Computed values

Cr2PBr2I in Pmm2, spins ferromagnetic; rev-vdW-DF2; density of states N(E) averaged over approximately EF ± 0.2 eV: 0.317 states/eV per atom; electron spin polarization in an energy window around EF: 99.93 %; largest single-site spin moment (m_max): 3.211 Bohr magnetons
MoN3W2 in P3m1, biaxially strained by +2% in the (0001) plane; rVV10; density of states N(E) averaged over approximately EF ± 0.4 eV: 0.750 states/eV per atom; ⟨σ∥⟩ (tension positive): 6.592 GPa
Al3AsP2 in Imm2; PBE+D3; V/N: 21.3 Å3/atom
NbO6Sr2Zr in P4/mmm; GGA-PBEsol; V/N: 13.5 Å3/atom
MoO4W in P-6m2, under uniaxial strain of -0.5% in the [1-100] direction; GW (G₀W₀@PBEsol); theoretical lowest direct bandgap: 2.067 eV
AlO3Y in P3m1, biaxially strained by +1% in the (0001) plane; GGA-PBEsol; minimum optical phonon frequency ω_min at the Γ point (imaginary modes negative): 141.8 cm⁻¹; ε∞ (isotropic average): 4.142; vs experiment: unstrained AlO3Y (orthorhombic distorted perovskite (Pbnm), Pnma): electronic permittivity = 3.7 (single crystal, along c, 300 K, spectroscopic ellipsometry)
NiCuAl2 in P4/mmm; revPBE; density of states N(E) averaged over approximately EF ± 0.2 eV: 0.223 states/eV per atom; Fermi velocity averaged over the Fermi surface: 9.252 10⁵ m/s
C3Ge2PbSi4 in R3m, under an applied pressure of 8 GPa; GFN1-xTB (tight binding); density of states N(E) averaged over approximately EF ± 0.2 eV: 0.087 states/eV per atom
MgTiO3 in Imma; GGA-PBEsol; directionally averaged hole effective mass (harmonic mean): 0.946 m0
As2Cu3I2Ta in Cmm2; GGA-PBEsol; theoretical lowest direct bandgap: 0.819 eV
PbF2 in Fm-3m, +1.5% shear strain between [110] and [001]; GW (G₀W₀@PBE); theoretical lowest direct bandgap: 6.515 eV; vs experiment: unstrained PbF2 (CaF2 type, Fm-3m): band gap = 5.0 eV (approximate)
ScB4N5 in R3m, on the lattice of AlB4N5; GGA-PBE (remark: doubtful); average electron effective mass: 3.10 m0
CoRhRuTa in Pmmm, under uniaxial strain of +1.5% in the [010] direction; GGA-PBEsol; unit-cell parameter a: 3.712 Å; b lattice parameter: 3.827 Å; cell parameter along the c axis: 3.800 Å; calculated density: 13.66 g/cm3; avg. NN distance rNN: 2.656 Å; shortest Ta nearest-neighbour distance: 2.656 Å
orthorhombic zinc germanium nitride, biaxially strained by -2% in the (001) plane; MACE-MPA-0 (machine-learned potential); V/N: 11.5 Å3/atom; vs experiment: unstrained ZnGeN2 (Pna21): volume = 11.40 Å³/atom (diffraction)
NbRu2Ti in P4/mmm, under uniaxial strain of -1.5% in the [110] direction; r²SCAN; V/N: 15.0 Å3/atom
Se4SnTi, 2D slab, -1.6% in-plane biaxial strain; GGA-PBE; avg. NN distance rNN: 2.603 Å; thickness between the outermost atoms: 3.209 Å; shortest Ti nearest-neighbour distance: 2.583 Å; longest Ti bond length in the first coordination shell: 2.583 Å
ilmenite-type magnesium metastannate; HSE06+D3(BJ); theoretical VBM–CBM gap: 4.45 eV; vs experiment: MgSnO3 (phase not stated): optical gap = 3.38 eV (film, direct allowed, spray-deposited from 1:1 Mg:Sn solution, annealed at 500 C, Tauc plot)
BiLi2O6Sb in R3; GGA-PBE (remark: doubtful: it includes the strain energy of another functional's geometry); formation enthalpy: -1.42 eV/atom
18H-silicon carbide; GGA-PBE; theoretical lowest direct bandgap: 3.111 eV; vs experiment: SiC (3C, F-43m): smallest direct gap = 6.0 eV (298 K)
chalcopyrite silver aluminum telluride, biaxially strained by -0.8% in the (001) plane; rev-vdW-DF2; theoretical VBM–CBM gap: 1.05 eV; vs experiment: unstrained AgAlTe2 (I-42d): band gap = 2.35 eV
SnSi7C8 in Pm, +1.5% biaxial strain in the (001) plane; GGA-PBE; directionally averaged hole effective mass (harmonic mean): 0.673 m0; ΔE vs. the undeformed cell: 7.798 meV atom⁻¹; ⟨σ∥⟩ (tension positive): 7.342 GPa
lutetium pyrosilicate in Fd-3m, cell parameters taken from Lu2Ti2O7; GGA-PBEsol (remark: without LO-TO splitting); highest optical phonon frequency at Γ: 638 cm⁻¹
Nb2O9Pb3Zr in Cmmm, biaxially strained by +1.6% in the (001) plane; r²SCAN; theoretical VBM–CBM gap: 0.00 eV
Ruddlesden-Popper Ba2ZrO4 in I4/mmm; GGA-PBEsol; B0: 118 GPa
O5VW in Pmn21, biaxially strained by +2.4% in the (001) plane; r²SCAN; V/N: 13.3 Å3/atom
Ir2LiTi in Fm-3m; GGA-PBEsol; V/N: 13.3 Å3/atom
CGe2Si2Ta in P3m1; GGA-PBEsol; density of states N(E) averaged over approximately EF ± 0.4 eV: 0.383 states/eV per atom
tin disulfide in I-42d; PBE+D3(BJ); V/N: 26.4 Å3/atom
MoN5W4 in P-6m2, under uniaxial strain of -1% in the [0001] direction; MACE-MPA-0 (machine-learned potential); V/N: 9.8 Å3/atom
monoclinic sodium hydroxide, under uniaxial strain of +3% in the [010] direction; GGA-PBEsol; ΔE vs. the undeformed cell: 2.259 meV atom⁻¹; uniaxial tensile stress (negative in compression): 2.328 GPa
BGaInN4Sc in P2/m; GGA-PBEsol; B0: 114 GPa
Al2C3N3V8 in P3m1, cell parameters taken from Ti8Al2C3N3; GGA-PBEsol; density of states N(E) averaged over approximately EF ± 0.4 eV: 0.639 states/eV per atom